Calculated properties

CoV2O6 (cobalt metavanadate) (space group C2/m), Ti_{V}, 1 in 6; PBEsol+U; calculated max. energy gap near E_F 0.578 eV; calculated E_LUMO − E_HOMO 0.317 eV
YKS2 (space group R-3m); AM05; calculated max. energy gap near E_F 2.308 eV; calculated E_LUMO − E_HOMO 2.308 eV; vs measured: YKS2 (R-3m): band gap 4.01 eV (doped, band edge in photoluminescence excitation)
GeSiCSn (space group P3m1), V_{Sn}⁰, 36-atom cell, from the pure elements; DFT (PBE); defect formation enthalpy ΔH_f 3.0 eV
PbSi5N8 (space group R-3m), O_{N} (next to 1 Pb and 3 Si), 1 in 16; DFT-LDA; calculated max. energy gap near E_F 0.427 eV; calculated E_LUMO − E_HOMO 0.000 eV
hcp copper; PET-OMat-S (machine-learned potential); atomic volume 12 A^3/atom; vs measured: Cu (Fm-3m): volume 11.79 Å³/atom (293 K, diffraction)
YTaO4 (space group P21); GW (G₀W₀@PBEsol); calculated band gap 4.7 eV; vs measured: YTaO4 (phase not stated): optical gap 5.1 eV (undoped, absorption and luminescence spectra)
SnCu3 (space group P63/mmc); MS2; N(E) within ~0.2 eV of E_F 0.258 states/eV per atom
CdI2-type FeBr2 (space group P-3m1), Sb substituting for Fe, 25% Sb; rev-vdW-DF2; N(E) within ~0.4 eV of E_F 0.755 states/eV per atom; spin polarisation of the electronic states near the Fermi level -99.76 %; total spin magnetic moment of the cell 11 Bohr magnetons; maximum local spin moment 3.278 Bohr magnetons
Al3Ni (space group Pm-3m); DFT (PBEsol); free-carrier plasma energy averaged over all directions 7.434 eV; ρ_0λ averaged over transport directions 7.003 10⁻¹⁶ Ω m²; mixing enthalpy (reference states: Al and Ni, both in space group Fm-3m) -200.4 meV atom⁻¹
PdTe2 (palladium ditelluride), film with its surfaces parallel to the (10-10) planes, about 11 Å thick, with Se for the outermost Te; DFT (PBEsol); calculated band gap 0.0 eV
ZnSnSb2 (zinc tin antimonide), film with its surfaces parallel to the (110) planes, about 9 Å thick; r2SCAN meta-GGA; ionisation energy 4.7 eV
AlGaS3 (space group R3c), S_{Al}⁰, 40-atom cell, from the pure elements; r2SCAN+D3(BJ)-ATM (remark: doubtful: it includes the strain energy of another functional's geometry); defect formation enthalpy ΔH_f 5.6 eV
ZnK4As2 (space group R-3m), Au_{Zn}, 1 in 4; DFT (PBEsol); total spin magnetic moment of the cell 1 Bohr magnetons; maximum local spin moment 0.114 Bohr magnetons
ordered GeS0.2Se0.2Te0.6 (space group Cm), (010)-oriented surface, 8.2 Å film; PET-OMAD-S (machine-learned potential); surface energy σ 0.3 J m-2
TiO2 (titanium dioxide) (space group Fd-3m), F_{O}, 25% F; DFT (PBEsol) (remark: doubtful); total spin magnetic moment of the cell 0.001 Bohr magnetons; maximum local spin moment 0.000 Bohr magnetons
ordered Ta0.5Nb0.5MoAs4 (space group Cm); SCAN; N(E) within ~0.4 eV of E_F 0.301 states/eV per atom
PbSnO2 (space group Pmm2), neutral Pb vacancy (site 1 of 2), 24-atom cell; rVV10; average displacement of first-nearest-neighbor atoms away from the defect site 0.250 angstrom; greatest distance moved by any host atom 0.342 angstrom
ordered Mo0.5W0.5Se2, Cr_{W} in a sheet, 12.5% Cr; HSE06 hybrid DFT (remark: doubtful); ionisation energy 5.7 eV
ordered Mg0.5Zn0.5Cl2 (space group P2/m), 2D sheet, 2 layers; PBE+D3(BJ); electron affinity χ 3.4 eV
ZrTa2C3 (space group I4/mmm), (001) surface, 20.3 Å film; DFT-LDA; N(E) within ~0.2 eV of E_F 0.340 states/eV per atom
NiCoGe2Si2 (space group R3m); DFT (PBEsol); a-axis lattice constant 3.880 angstrom; unit cell dimension c 19.02 angstrom
PtNiGeSi (space group Pmn21), (100) surface, 5.3 Å film; DFT (PBE); work function Φ 4.6 eV
LiSi2N3 (space group Cmc21), (110)-oriented surface, 4.6 Å film; PBE+D3 (remark: doubtful: it includes the strain energy of another functional's geometry); surface energy σ 2.0 J m-2
CsCl (space group Pm-3m); PBE+D4; E_form -2.1 eV/atom; vs measured: formation enthalpy -443.1 kJ/mol (298.15 K, evaluated thermochemical data)
FeMnTe2 (space group P-4m2), 2D sheet, 1 layer; MACE-MPA-0 (machine-learned potential) (remark: doubtful: it includes the strain energy of another functional's geometry); E_form -0.1 eV/atom
ordered Sn0.25Ge0.75 (space group P63mc), V_{Sn}⁰, 32-atom cell, Sn-rich; SevenNet-0 (machine-learned potential); defect formation enthalpy ΔH_f 1.2 eV
B6P (boron subphosphide) (space group R-3m), S_{P}, 1 in 4; DFT (PBEsol) (remark: doubtful: the moment doesn't fit the electron count, so bands are partly filled on this k-mesh); total spin magnetic moment of the cell 0.771 Bohr magnetons; maximum local spin moment 0.238 Bohr magnetons
ordered CsBr0.5Cl0.5 (space group Fm-3m); DFT (PBEsol); E_form -2.0 eV/atom
rutile magnesium fluoride (space group P42/mnm), (001)-oriented surface, 4.5 Å film; DFT-LDA; surface energy σ 1.4 J m-2
HfZr3 (space group P-6m2), (11-20) surface, 9.5 Å film; DFT (PBEsol); surface energy σ 1.9 J m-2
nitratine (NaNO3) (space group R-3c), Ge substituting for N, 12.5% Ge; DFT-LDA; total spin magnetic moment of the cell 0.948 Bohr magnetons; maximum local spin moment 0.164 Bohr magnetons
BiSb3Te6 (space group Pm), 2D sheet, 1 layer; DFT-LDA; electron affinity χ 4.5 eV